Computed values

Task: estimate the DFT (PBEsol) result for a (100) slab of InGaAlAs₃ (No. 44) (8.2 Å film).
Answer: E_vac − E_VBM 5.0 eV

Q: What does DFT (r2SCAN) give for Hf₂ZrVN₄ (No. 65) (remark: doubtful: it includes the strain energy of another functional's geometry)?
A: The formation energy referenced to the Cmmm phases of Hf₃VN₄ and Zr₃VN₄ is -1.706 meV per atom.

Task: estimate the HSE06@PBE result for a (110) slab of zinc-blende ZnS (7.6 Å film).
Answer: E_vac − E_VBM 6.9 eV
In the lab, it shows an ionisation energy of 7.5 eV ((110) face, photoemission).

Task: estimate the hybrid DFT (HSE06) result for a (010) slab of Mg₂CdZn₂Te₅ (No. 44) (8.9 Å film).
Answer: E_vac − E_VBM 6.0 eV

Q: What does DFT-LDA give for a (110) slab of thallous iodide (No. 225) (10.1 Å film) (remark: doubtful: it includes the strain energy of another functional's geometry)?
A: The surface energy per unit area is 0.2 J/m².

Q: What does DFT (PBE) give for the point defect Al_Sb (q = 0) (site 5 of 5) in In₂Al₃Sb₅ (No. 8) (30-atom cell)?
A: The calculated E_gap (HOMO-LUMO) is 0.000 eV.

Task: estimate the DFT (PBEsol) result for the point defect Hᵢ (q = 0) in NbTi₃Si₃Ge (No. 6) (32-atom cell, from the pure elements).
Answer: formation energy 0.0 eV

Q: What does SevenNet-l3i5 (machine-learned potential) give for nickel subsulphide (No. 155)?
A: The mean atomic volume is 13 A^3/atom.
Experiment gives it a volume of 13.60 Å³/atom (diffraction).

Task: estimate the r²SCAN+rVV10 result for a (112̄0) slab of vanadium(II) selenide (No. 194) (5.5 Å film) (remark: not the ground state).
Answer: work function 4.4 eV

Task: estimate the DFT (PBE) result for a (010) slab of Ba₂Ge (No. 62) (5.5 Å film).
Answer: E_vac − E_VBM 0.2 eV

Q: What does DFT (PBEsol) give for sodium metaborate (No. 14)?
A: The D_calc is 2.081 g cm⁻³, the average nearest-neighbor distance is 1.588 angstrom, the lattice parameter a is 6.143 angstrom, the b is 4.479 angstrom, the cell parameter along the c axis is 8.086 angstrom and the lattice angle β of the conventional cell is 109.2 deg.
Experimentally, NaBO2 (hexagonal, R-3c) has a density of 2.46 g/cm³ (293 K).

Q: What does HSEsol give for the point defect Fe_Mo (site 1 of 2) in WMo₃S₈ (No. 44) (1 in 6)?
A: The calculated E_gap (HOMO-LUMO) is 0.034 eV, the net magnetic moment of the simulation cell (spin only) is 2 μB and the maximum atom-resolved spin moment is 2.923 μB.

Task: estimate the SevenNet-l3i5+D3(BJ) (machine-learned potential) result for a neutral Ba vacancy in Ba2AlTaO6 (P4/mmm) (40-atom cell, from the pure elements).
Answer: formation energy 8.1 eV

Task: estimate the DFT (PBE) result for a (112̄0) slab of Ga₃Al₂P₅ (No. 160) (5.8 Å film).
Answer: calculated bandgap 0.5 eV

Q: What does DFT-LDA give for the point defect Si_Al in AgAl (No. 187) (under -0.8% of biaxial strain in the (0001) plane, 5.56% Si)?
A: The density of electronic states g(E) within roughly 0.4 eV on either side of the Fermi level is 0.259 states/eV per atom.

Task: estimate the optB86b-vdW result for a 2D sheet of GeBiSbTe₄ (No. 160) (1 layer) (remark: doubtful).
Answer: electron affinity (EA) 4.9 eV